Crystal  Space group  Case  measured  Method  Volume [Å³ per atom]
antifluorite Mg₂Sn  Fm3̄m, #225  -  volume = 25.80 Å³/atom (diffraction)  PBE+D3  25.4
CdHgSeTe  P3m1  -0.5% uniaxial strain along [0001]  -  GGA-PBEsol  31.4
AgAl  P-6m2  -  AgAl (R-3m): volume = 17.18 Å³/atom (diffraction)  PET-OMat-S (machine-learned potential)  16.8
NbZrSiO6  P3m1  -  -  GGA-PBE  10.0
Ge7 Si1  P3m1, #156  -  -  GGA-PBEsol  22.4
C1 Hf1 N1 Ti1  P4/mmm, #123  -  -  GGA-PBE  11.1
F6 Li1 Nb1  R3̄, #148  -  -  PW91  15.6
Ag2 Cu7 Ni1 Pt2  Pmmm, #47  -  -  GGA-PBEsol  12.8
Au1 Si1 V6  Pm3̄, #200  -  -  GGA-PBE  13.8
Ag2CuSn  Pmn21  -  -  GGA-PBEsol  16.8
Fe1 La1 Si1  P4/nmm, #129  uniaxial strain ε = -1.5% along [001]  -  GGA-PBEsol  19.0
Ge1 Si1  Pmma, #51  -  -  PW91  22.0
C1 N1 Ti1 W1  R3m, #160  at p = 6 GPa  -  WC  9.8
Ge4 Ti1 V1  F222, #22  uniaxial strain ε = +2% along [010]  -  PET-OMat-S (machine-learned potential)  15.7
Co2 Hf1 Si2  I4/mmm, #139  (001) in-plane biaxial strain of +1.6%  -  GGA-PBEsol  13.3
rutile WO₂  -  (110) in-plane biaxial strain of -3%  unstrained WO2 (P21/c): volume = 11.09 Å³/atom (diffraction)  GGA-PBEsol  10.4
C5 Si4 Sn1  P3m1, #156  (0001) in-plane biaxial strain of +1.5%  -  GFN1-xTB (tight binding)  11.9
PbZrO3  Amm2  +0.5% biaxial strain in the (010) plane  unstrained PbZrO3 (Amm2): volume = 14.36 Å³/atom (diffraction)  DFT-LDA  14.2
Ge1 Sn1 Te2  P4/mmm, #123  -  -  GGA-PBEsol  28.5
Ag1 Ti2  I4/mmm, #139  (001) in-plane biaxial strain of -1%  -  EAM (force field)  17.8
N1 Ru1 W1  P4/nmm, #129  uniaxial strain ε = -1.2% along [100]  -  GGA-PBEsol  11.3
Ga2PAs  P3m1  at 1.5 GPa  -  CHGNet 0.3.0 (machine-learned potential)  21.6
CdGa2As2  Cmmm  -  -  PBE+D3(BJ)  20.4
MgAl2CSi  P3m1  at 3 GPa  -  GGA-PBEsol  14.6
S5 Se3 Sn4  Cm, #8  -  -  DFT-LDA  23.6
HfWMo2N4  P2/m  +1% biaxial strain in the (100) plane  -  GGA-PBE  10.7
Cu1 O6 Sc1 Sn2  Amm2, #38  -  -  GGA-PBEsol  13.1
Ni3Cu3Sn2  Pmm2  +0.5% uniaxial strain along [001]  -  MACE-MPA-0 (machine-learned potential)  13.6
Hf1 Pd5  F4̄3m, #216  at p = 10 GPa  -  PET-OMat-S (machine-learned potential)  15.6
Co3 Ni1 Si8  C2/m, #12  (100) in-plane biaxial strain of +3%  -  GGA-PBEsol  13.1
Fe1 Pt3  P4/mmm, #123  -  Fe1 Pt3 (Pm-3m): volume = 14.42 Å³/atom (diffraction)  DFT-LDA  14.0
NaLiNi6Ge4  Immm  -  -  GGA-PBE  14.3